Calculated properties

Compound, Space group, Theory, Result, measured
ZrPtAl, P-62m, DFT-PBEsol, D_calc 9.933 g/cm3; average nearest-neighbour interatomic distance 2.672 angstrom; cell length a 7.025 angstrom; c-axis length 3.676 angstrom; average Zr-site bond length (15 nearest neighbors) 3.151 angstrom, -
YInSi₂O₇, #5, DFT-r2SCAN, D_calc 4.498 g/cm3; average nearest-neighbour interatomic distance 1.730 angstrom; cell length a 6.776 angstrom; lattice parameter b 8.781 angstrom; c-axis length 4.711 angstrom; cell angle beta (conventional cell) 101.6 degrees, -
In3P2As, Pmn21, DFT-r2SCAN, D_calc 5.002 g/cm3; average nearest-neighbour interatomic distance 2.570 angstrom; cell length a 4.224 angstrom; lattice parameter b 12.69 angstrom; c-axis length 5.965 angstrom; average In-site bond length (4 nearest neighbors) 2.587 angstrom, -
Co₂Zn₂Ge, #164, DFT-r2SCAN, D_calc 8.042 g/cm3; average nearest-neighbour interatomic distance 2.397 angstrom; cell length a 3.935 angstrom; c-axis length 4.945 angstrom; average Zn-site bond length (11 nearest neighbors) 2.665 angstrom, -
CsCu, #221, DFT-r2SCAN, D_calc 4.091 g/cm3; average nearest-neighbour interatomic distance 3.728 angstrom; cell length a 4.304 angstrom; average Cu-site bond length (8 nearest neighbors) 3.728 angstrom, -
HfMoCu, P4/nmm, DFT-r2SCAN, D_calc 11.61 g/cm3; average nearest-neighbour interatomic distance 2.692 angstrom; cell length a 3.237 angstrom; c-axis length 9.229 angstrom; average Hf-site bond length (9 nearest neighbors) 2.806 angstrom, -
CaAuZn₃, #107, DFT-r2SCAN, D_calc 7.478 g/cm3; average nearest-neighbour interatomic distance 2.660 angstrom; cell length a 4.139 angstrom; c-axis length 11.23 angstrom; average Ca-site bond length (16 nearest neighbors) 3.339 angstrom, -
LuSc₃S₃O₄, #38, DFT-HSE06, D_calc 4.864 g/cm3; average nearest-neighbour interatomic distance 2.156 angstrom; cell length a 7.813 angstrom; lattice parameter b 3.564 angstrom; c-axis length 11.53 angstrom; average bond length from Lu to its 4 closest atoms 2.177 angstrom, -
Cd₄PbS₄Se, #160, DFT-HSE06, D_calc 5.128 g/cm3; average nearest-neighbour interatomic distance 2.594 angstrom; cell length a 4.232 angstrom; c-axis length 54.12 angstrom; average Pb-site bond length (4 nearest neighbors) 2.841 angstrom, -
ordered Na₀.₂₅Li₀.₇₅Cl, #44, DFT-r2SCAN, D_calc 1.794 g/cm3; average nearest-neighbour interatomic distance 2.452 angstrom; cell length a 4.247 angstrom; lattice parameter b 10.67 angstrom; c-axis length 7.583 angstrom; average bond length from Li to its 5 closest atoms 2.536 angstrom, -
PbSi₃O₈, #10, DFT-r2SCAN, D_calc 6.335 g/cm3; average nearest-neighbour interatomic distance 1.816 angstrom; cell length a 4.319 angstrom; lattice parameter b 2.826 angstrom; c-axis length 9.008 angstrom; cell angle beta (conventional cell) 90.09 degrees, -
RbLi2BiBr5Cl, P1, DFT-r2SCAN, D_calc 3.598 g/cm3; average nearest-neighbour interatomic distance 2.735 angstrom; cell length a 6.928 angstrom; lattice parameter b 6.936 angstrom; c-axis length 8.999 angstrom; average bond length from Cl to its 3 closest atoms 2.625 angstrom, -
LuBrI₂, #11, DFT-r2SCAN, D_calc 5.338 g/cm3; average nearest-neighbour interatomic distance 2.942 angstrom; cell length a 8.567 angstrom; lattice parameter b 3.925 angstrom; c-axis length 10.11 angstrom; cell angle beta (conventional cell) 111.5 degrees, -
HfZrTiS2Se4, Cm, r²SCAN+D3(BJ), D_calc 5.513 g/cm3; average nearest-neighbour interatomic distance 2.555 angstrom; cell length a 19.02 angstrom; lattice parameter b 3.661 angstrom; c-axis length 6.036 angstrom; cell angle beta (conventional cell) 90.12 degrees, -
Sr2In2O5, P4/mmm, DFT-HSE06, D_calc 5.875 g/cm3; average nearest-neighbour interatomic distance 2.231 angstrom; cell length a 4.135 angstrom; c-axis length 8.017 angstrom; Sr-site bond distance averaged over the first neighbor shell 2.898 angstrom, -
rubidium hydride, #160, DFT-r2SCAN, D_calc 2.680 g/cm3; average nearest-neighbour interatomic distance 2.985 angstrom; cell length a 4.133 angstrom; c-axis length 21.73 angstrom; average Rb-site bond length (6 nearest neighbors) 2.996 angstrom, "RbH (rock-salt, Fm-3m): density = 2.59 g/cm³"
BaSrN₂Cl, #2, DFT-r2SCAN, D_calc 4.412 g/cm3; average nearest-neighbour interatomic distance 2.118 angstrom; cell length a 4.209 angstrom; lattice parameter b 7.007 angstrom; c-axis length 7.806 angstrom; average bond length from Sr to its 5 closest atoms 2.670 angstrom, -
Zr₄TiIn, #123, DFT-r2SCAN, D_calc 6.633 g/cm3; average nearest-neighbour interatomic distance 3.086 angstrom; cell length a 3.138 angstrom; c-axis length 13.41 angstrom; average In-site bond length (12 nearest neighbors) 3.172 angstrom, -
Mg₅HgO₆, #164, DFT-r2SCAN, D_calc 5.728 g/cm3; average nearest-neighbour interatomic distance 2.134 angstrom; cell length a 3.028 angstrom; c-axis length 15.26 angstrom; average Hg-site bond length (6 nearest neighbors) 2.418 angstrom, -
Na2AsPS4, P1, DFT-r2SCAN, D_calc 2.485 g/cm3; average nearest-neighbour interatomic distance 2.311 angstrom; cell length a 5.600 angstrom; lattice parameter b 5.762 angstrom; c-axis length 6.829 angstrom; average bond length from As to its 3 closest atoms 2.292 angstrom, -
LaAl₄, #139, DFT-PBEsol, D_calc 3.950 g/cm3; average nearest-neighbour interatomic distance 2.734 angstrom; cell length a 4.282 angstrom; c-axis length 11.32 angstrom; average La-site bond length (16 nearest neighbors) 3.417 angstrom, "density = 4.08 g/cm³ (tetragonal, X-ray density), a = 4.42, c = 10.21 Å (D1_3)"
Cs₂NiPdCoS₄, #12, DFT-HSE06, D_calc 4.376 g/cm3; average nearest-neighbour interatomic distance 2.527 angstrom; cell length a 6.149 angstrom; lattice parameter b 15.02 angstrom; c-axis length 5.884 angstrom; cell angle beta (conventional cell) 120.3 degrees, -
BaRhGe₃, #107, DFT-r2SCAN, D_calc 7.167 g/cm3; average nearest-neighbour interatomic distance 2.673 angstrom; cell length a 4.540 angstrom; c-axis length 10.30 angstrom; average Rh-site bond length (5 nearest neighbors) 2.503 angstrom, "a = 4.524, c = 10.274 Å"
ZrRuCoP₂, #119, DFT-r2SCAN, D_calc 7.655 g/cm3; average nearest-neighbour interatomic distance 2.385 angstrom; cell length a 3.764 angstrom; c-axis length 9.592 angstrom; average Zr-site bond length (16 nearest neighbors) 2.968 angstrom, -